Computed values

crystal & symmetry & functional & remark & formation enthalpy [eV atom⁻¹] & expt. \\
\hline
Rb2MgNiF6 & R-3m & PBE+U & - & -3.08 & - \\
ordered Li0.5Na0.5O & P4/mmm, No. 123 & DFT (PBE) & - & -0.63 & - \\
MgSnO2 & P4mm, No. 99 & r2SCAN+D3(BJ) & - & -1.92 & - \\
Hf5SnN6 & C2/m, No. 12 & PET-OMat-S (machine-learned potential) & - & -1.30 & - \\
Ga3AlP3As & Amm2 & MACE-MPA-0 (machine-learned potential) & - & -0.45 & - \\
Sr2VReS6 & Fm-3m & AM05 & - & -0.92 & - \\
Y2ScGaO6 & R3 & MACE-MPA-0 (machine-learned potential) & - & -3.18 & - \\
NbTaRuCo5 & Pmm2 & MACE-MPA-0 (machine-learned potential) & - & -0.18 & - \\
cubic TiH2 & - & RPBE & doubtful: it includes the strain energy of another functional's geometry & -0.40 & formation enthalpy -140 kJ/mol \\
Cd3S3O10 & P21, No. 4 & r2SCAN+D4 & doubtful: it includes the strain energy of another functional's geometry & -1.48 & - \\
BiNiO3 & R3c & DFT (PBEsol) & - & -1.07 & - \\
CdMg2Sb2 & P-3m1, No. 164 & PW91 & - & -0.21 & - \\